compound, symmetry, observed, method, remark, enthalpy of formation [eV/atom]
tetragonal NbZr4C5, I4/mmm, -, PET-OMat-S (machine-learned potential), -, -0.84
rhombohedral AuCaBa2, R3m, -, SOGGA, doubtful: it includes the strain energy of another functional's geometry, -0.26
trigonal AlSiO3, P-31m, -, LDA, -, -3.11
monoclinic V2BaO6, C2/m, "V2BaO6 (C222): formation enthalpy = -2280 kJ/mol (298 K, thermochemical tables)", MS0, doubtful: it includes the strain energy of another functional's geometry, -2.73
tetragonal Pd2RuHf3, P4/mmm, -, PET-OMat-S (machine-learned potential), -, -0.68
monoclinic Tl2MgSiTeSe3, Cm, -, PET-OMat-S (machine-learned potential), -, -0.60
monoclinic Al2Cu4Sr3, C2/m, -, optB88-vdW, doubtful: it includes the strain energy of another functional's geometry, -0.28
orthorhombic Ru2WNbTa2, Cmmm, -, r²SCAN-L, doubtful: it includes the strain energy of another functional's geometry, -0.28
rhombohedral Ni2PdCo, R3m, -, WC, doubtful: it includes the strain energy of another functional's geometry, 0.06
hexagonal Ga3PdMg2, P6_3/mmc, -, PET-OMat-S (machine-learned potential), -, -0.35
tetragonal Zn2CdMg2S5, I-4m2, -, PBEsol, -, -1.02
cubic Mn2CuS4, Fd-3m, -, LDA, doubtful: it includes the strain energy of another functional's geometry, -0.67
tetragonal ScKTe4, P4/nbm, -, r2SCAN, -, -0.96
ZnGaNO, Pmc21, -, r2SCAN, -, -1.14
NbSn2S4Se2, C2/m, -, r2SCAN, doubtful: it includes the strain energy of another functional's geometry, -0.63
PdPbF6, R-3m, -, PBEsol, -, -1.73
monoclinic AuAgTa16, C2/m, -, PET-OMat-S (machine-learned potential), -, 0.01
tetragonal Ga4YSr, I-4m2, -, HSE06, doubtful: it includes the strain energy of another functional's geometry, -0.58
trigonal Pb6AgZnLa10, P-31m, -, HSE06, -, -0.69
rhombohedral Cd4MgSe2Te3, R3m, -, optB86b-vdW, doubtful: it includes the strain energy of another functional's geometry, -0.53
orthorhombic SrHN, Cmcm, -, r2SCAN, -, -0.82
tetragonal Cu4YLaO8, I-4, -, optPBE-vdW, doubtful: it includes the strain energy of another functional's geometry, -1.87
Au2Ag7, P-31m, -, r²SCAN+SOC, doubtful: it includes the strain energy of another functional's geometry, -0.04
monoclinic Al5Ti, C2/m, -, MACE-MPA-0 (machine-learned potential), -, -0.18